DFT results

Crystal & Space group & Method & Result & expt. \\
\hline
SiGeO4 & Pnc2 & r²SCAN & density 5.425 g/cm³; mean distance to the nearest neighbour 1.780 Å; lattice constant a 4.639 Å; lattice constant b 4.196 Å; lattice constant c 5.181 Å; mean distance from Ge to its 6 nearest neighbours 1.880 Å & - \\
VInB2O6 & R-3 & PBE & density 4.695 g/cm³; mean distance to the nearest neighbour 1.535 Å; lattice constant a 4.776 Å; lattice constant c 15.22 Å; mean distance from In to its 6 nearest neighbours 2.210 Å; mean distance from V to its 6 nearest neighbours 2.041 Å & - \\
Mn3Co3AsP2 & P-62m & PBE & density 7.430 g/cm³; mean distance to the nearest neighbour 2.307 Å; lattice constant a 5.913 Å; lattice constant c 3.532 Å; mean distance from P to its 9 nearest neighbours 2.403 Å; mean distance from As to its 9 nearest neighbours 2.397 Å & - \\
Th3Sc intermetallic & Pm-3m & r²SCAN & density 10.02 g/cm³; mean distance to the nearest neighbour 3.515 Å; lattice constant a 4.971 Å; mean distance from Th to its 12 nearest neighbours 3.515 Å; mean distance from Sc to its 12 nearest neighbours 3.515 Å & - \\
aluminum gallium nitride (AlGa7N8) & P3m1 & PBE & density 5.601 g/cm³; mean distance to the nearest neighbour 1.946 Å; lattice constant a 6.414 Å; lattice constant c 5.219 Å; mean distance from Ga to its 4 nearest neighbours 1.969 Å; mean distance from Al to its 4 nearest neighbours 1.912 Å & - \\
zirconium phosphide (ZrP2) & Pnma & PBEsol & density 5.216 g/cm³; mean distance to the nearest neighbour 2.580 Å; lattice constant a 6.425 Å; lattice constant b 3.478 Å; lattice constant c 8.728 Å; mean distance from P to its 7 nearest neighbours 2.658 Å & density 5.098 g/cm³ (X-ray), a = 6.493, b = 3.512, c = 8.743 Å (distorted PbCl2 type, orthorhombic, Pnma setting, powder XRD, on the paper's own axes) \\
Ag3Rh intermetallic & Pm-3m & PBEsol & density 11.17 g/cm³; mean distance to the nearest neighbour 2.820 Å; lattice constant a 3.988 Å; mean distance from Rh to its 12 nearest neighbours 2.820 Å; mean distance from Ag to its 12 nearest neighbours 2.820 Å & - \\
Pd2Au3CuSbSi3 & Pm & PBEsol & density 10.72 g/cm³; mean distance to the nearest neighbour 2.545 Å; lattice constant a 6.085 Å; lattice constant b 2.841 Å; lattice constant c 9.893 Å; β of the conventional cell 103.6 ° & - \\